Calculated properties

Formula  Space group  Case  Functional  Remark  Result  lab value
TiSi₃C₄  P3m1, #156  +2.4% [0001] uniaxial strain  HSE06  -  theoretical smallest direct gap 2.046 eV  -
BaSrO4  Cmmm  +1% biaxial strain in the (100) plane  RS-DDH  -  theoretical smallest direct gap 5.514 eV  -
GaBiSe  P21/m  on the lattice of AlBiSe  HSE06+D3(BJ)  -  theoretical band gap 0.68 eV  -
Ba₂Rh  P6₃mc, #186  -  HSE12  -  volume 44.1 Å³ per atom  -
Ca₃SbBrCl₂  P4/mmm, #123  -  HSE06  -  theoretical band gap 2.58 eV  -
MoP  Pnma  -  PET-OMAD-S (machine-learned potential)  -  volume 14.2 Å³ per atom  MoP (P-6m2): volume 14.35 Å³/atom (diffraction)
antiperovskite Sr3SnO  Pm-3m  -1.2% biaxial strain in the (001) plane  MACE-MPA-0 (machine-learned potential)  -  energy relative to the unstrained cell 2.516 meV/atom; mean in-plane stress, positive in tension -1.253 GPa  -
CaScZn₄  F4̄3m, #216  -  PBEsol  without LO-TO splitting  highest zone-center phonon 231 cm⁻¹  -
Hf₂ZrS₃Se₃  P3m1, #156  -  HSE06+D3  -  lowest optical phonon at the zone centre (negative if imaginary) 13.32 cm⁻¹  -
Rb₂NbSeBr₃F₂  Fmm2, #42  -  HSE06  -  volume 31.8 Å³ per atom  -
Rb₄SeS₅  Cm, #8  -  HSE06  -  theoretical band gap 2.23 eV  -
Si₅C  Imm2, #44  under 4.5 GPa pressure  LDA  -  density of states within about 0.2 eV of the Fermi level 0.092 states/eV per atom  -
BaCa2PAs  P4mm  -  r2SCAN  -  volume 36.4 Å³ per atom  -
RbScTe₂  P6₃/mmc, #194  under biaxial strain of -0.8% in the (0001) plane  MS2  -  energy relative to the unstrained cell 1.040 meV/atom; mean in-plane stress, positive in tension -0.512 GPa  -
LiMnCl₆  C2/m, #12  -  HSE06  -  electron effective mass 2.06 electron masses  -
CsRb₂Au₃Bi₂  R3̄m, #166  -  PBEsol  -  formation energy -0.34 eV per atom  -